Simulation summary

Within r2SCAN, the (10-10) facet of GaHfV2N2 (P6_3/mmc) is found to have a work function φ of 3.36 eV.
BeAl2C2 (R3m) was studied in HSE06 with spin-orbit coupling, where its calculated Eg equals 1.57 eV.
Within r2SCAN, L10 CuAu is found to have a bulk modulus B of 158 GPa. When CuAu (alloy, Fm-3m) is measured, the bulk modulus is 163 GPa ((C11+2C12)/3 from measured elastic constants).
Within r2SCAN, RbHf3TiN5 (P2_1/m) is found to have a rigidity modulus of 105 GPa and an E-modulus of 262 GPa.
A neutral missing Sc atom (VSc) in Sc3Al5O12 (Ia-3d) (Sc-rich chemical potentials) was studied in r2SCAN, where its defect formation energy equals 14.46 eV.
Sr4Bi2O (I4/mmm) (elements: metals) was studied in r2SCAN, where its minimum site-exchange energy of two unlike atoms equals 6.49 eV.
Within r2SCAN, Gd13Sc3O24 (R-3) (remark: the magnetic order is undecided) is found to have a site magnetic moment (max.) of 6.85 μB, a magnetization of 0.14 T and a FM stabilisation energy against the most favourable competing order of -4 meV per magnetic atom.
NpB2 (P6/mmm) was studied in r2SCAN, where its ρ equals 12.37 g/cm3, its formation energy with respect to competing phases equals -52 meV/atom, its cohesive energy of the solid equals 6.13 eV per atom and its D(EF) equals 0.59 per eV per atom. In the lab, NpB2 (P6/mmm) shows a density of 12.47 g/cm³ (hexagonal, theoretical density from lattice).
Ag12Ti5SnS18 (P3) was studied in r2SCAN+rVV10, where its ΔEf equals -0.70 eV per atom.
Cs4TaV2PN8 (I-42d) was studied in the study of doping limits (r2SCAN+rVV10, against HSE06's band edges), where its E_CBM − E_pin for n-type doping equals -0.53 eV.
Within r2SCAN, a neutral missing In atom (VIn) in K7Sc2In7O16 (R3m) is found to have a change in net magnetic moment per vacancy of 1 μB.
Fe2Co3Pd5 (P4/mmm) was studied in r2SCAN, where its ρ equals 10.33 g/cm3, its formation energy with respect to competing phases equals 44 meV/atom, its cohesive energy of the solid equals 4.48 eV per atom and its D(EF) equals 0.85 per eV per atom.
Within r2SCAN, ZrAl2Si (I-4m2) is found to have a cell volume per atom of 16.4 A^3/atom.
Within HSE06, Mg3Si2S6 (P-31c) is found to have a net magnetization of 0.00 μB per atom.
Within the study of adsorption in HSE06+D4 (starting from r2SCAN's structures), the (010) facet of SmZrO2N (Pmn2_1) is found to have a CO adsorption energy (HSE06+D4) of -0.48 eV.
Within r2SCAN+rVV10, ordered W0.5Mo0.5Te2 (Pmmn) is found to have a net magnetization of 0.00 μB per atom.